Simulation summary

Task: estimate the DFT (PBEsol) result for MoCo2 (Cmcm) (at 5 GPa).
Answer: lowest Γ-point phonon frequency excluding acoustic modes (imaginary reported as negative) 131.1 cm^-1

Task: estimate the SevenNet-l3i5 (machine-learned potential) result for ordered Hg₀.₅Zn₀.₅SnBi₂ (I-4).
Answer: formation energy 0.09 eV/atom

Task: estimate the DFT (PBEsol) result for RbTaOIBr₃ (P1).
Answer: hole effective mass m_h* harmonically averaged over directions 1.075 mₑ

Q: What does revTPSS give for Nb₃MoRu₂ (Cmmm)?
A: The density of states within about 0.2 eV of the Fermi energy is 0.751 states/eV per atom.

Q: What does HSE06 hybrid DFT give for MgCdZnSe₃ (R3m)?
A: The average volume per atom is 26.2 A^3/atom.

Task: estimate the DFT (PBEsol) result for Ti₂RhPtGe₂ (P-6m2).
Answer: density of states within about 0.2 eV of the Fermi energy 0.633 states/eV per atom, arithmetic mean of the Voigt and Reuss shear moduli 57.91 GPa, polycrystalline Young's modulus (Hill) 157.6 GPa, C11 329.9 GPa, C12 171.5 GPa and C13 122.1 GPa

Q: What does HSE06 hybrid DFT give for Zr₂Ta₂Pt (I4/mmm)?
A: The density of states within about 0.2 eV of the Fermi energy is 0.747 states/eV per atom.

Task: estimate the DFT (PBEsol) result for Cd2Cu2SiGe (P-6m2).
Answer: average volume per atom 16.8 A^3/atom

Q: What does DFT (PBEsol) give for In₂AlP₃ (P-3m1) ((0001)-plane biaxial strain: -3%)?
A: The product of resistivity and electron mean free path along the c direction is 13.01 10⁻¹⁶ Ω m², the ΔE vs. the undeformed cell is 15.13 meV per atom and the direction-averaged in-plane stress σ_ip (positive for tension) is -4.189 GPa.

Task: estimate the r2SCAN meta-GGA result for ZrZn₂ (P6₃/mmc).
Answer: density 7.304 g/cm3, average nearest-neighbor distance ⟨d_NN⟩ 2.689 Å, cell length a 4.564 Å, c 5.596 Å and mean distance d_avg of the 14 nearest atoms from the Zr site 3.066 Å
Experimentally, ZrZn2 (cubic, Fd-3m) has a density of 7.16 g/cm³.

Task: estimate the DFT (PBEsol) result for SrPbV2O8 (P-3) (remark: doubtful: two programs disagree under PBEsol).
Answer: electron band mass 5.51 mₑ

Task: estimate the MACE-MPA-0 (machine-learned potential) result for ordered Hg₀.₅Zn₀.₅Se (Pna2₁).
Answer: average volume per atom 27.0 A^3/atom

Q: What does AM05 give for Ge3Si7 (R3m) (+0.75% biaxial strain in the (0001) plane)?
A: The calculated VBM–CBM gap is 0.43 eV.
Measurements on Si0.70Ge0.30 (alloy, amorphous) find an optical gap of 1.5 eV (film, hydrogenated amorphous alloy).

Task: estimate the optB88-vdW result for NiAs-type IrSn.
Answer: average volume per atom 20.2 A^3/atom
When it is measured, the volume is 19.05 Å³/atom (diffraction).

Task: estimate the r2SCAN meta-GGA result for Cs4ZnP2 (R-3m) (+0.8% biaxial strain in the (0001) plane).
Answer: static dielectric constant 9.0

Task: estimate the PET-MAD-S 1.6 (machine-learned potential) result for SrThF₆ (R-3).
Answer: B_0 32 GPa